Calculated properties

[r²SCAN] Ca3Cu2O5 [Immm, #71], +0.5% biaxial strain parallel to (010): average volume per atom = 12.3 Å³ per atom
[PET-OMAD-S (machine-learned potential)] HfV2N2 [Immm]: average volume per atom = 11.4 Å³ per atom
[r²SCAN] Ti4Al2CN [P-31m, #162], pressure: 15 GPa: average volume per atom = 12.4 Å³ per atom
[HSE] Pd6Si [P4/mmm, #123], pressure: 2 GPa: average volume per atom = 14.9 Å³ per atom
[MS2] NaNbS2 [P-6m2]: average volume per atom = 17.9 Å³ per atom [lab value: NaNbS2 (P63/mmc): volume = 17.81 Å³/atom (diffraction)]
[GGA-PBEsol] WRh7 [Fm-3m]: average volume per atom = 13.7 Å³ per atom
[MACE-MPA-0 (machine-learned potential)] Li2CP2 [I4/mmm, #139] (remark: doubtful: it relaxed to a cell whose proportions differ from the given one's by over 8%): average volume per atom = 23.3 Å³ per atom
[SevenNet-l3i5 (machine-learned potential)] UFe4C4 [I4/m, #87]: average volume per atom = 10.0 Å³ per atom
[r²SCAN+SOC] Mg2ScN [R-3m]: average volume per atom = 17.6 Å³ per atom
[PET-OMat-S (machine-learned potential)] IrCo2Ni2Al5 [R3m]: average volume per atom = 12.3 Å³ per atom
[PET-MAD-S 1.6 (machine-learned potential)] Li2KICl2 [I-42m, #121]: average volume per atom = 26.6 Å³ per atom
[MACE-MPA-0 (machine-learned potential)] Ca3MgTe4O16 [C2, #5]: average volume per atom = 13.1 Å³ per atom
[PET-OMat-S (machine-learned potential)] ordered InP0.8Sb0.2 [R3m, #160]: average volume per atom = 28.3 Å³ per atom
[SG4] NiSn8 [P-62m, #189]: average volume per atom = 24.3 Å³ per atom
[PET-OMat-S (machine-learned potential)] Ti3C2N [Immm], at 3 GPa: average volume per atom = 9.9 Å³ per atom
[MS-PBEl] Ta2WB6 [R-3m]: average volume per atom = 9.0 Å³ per atom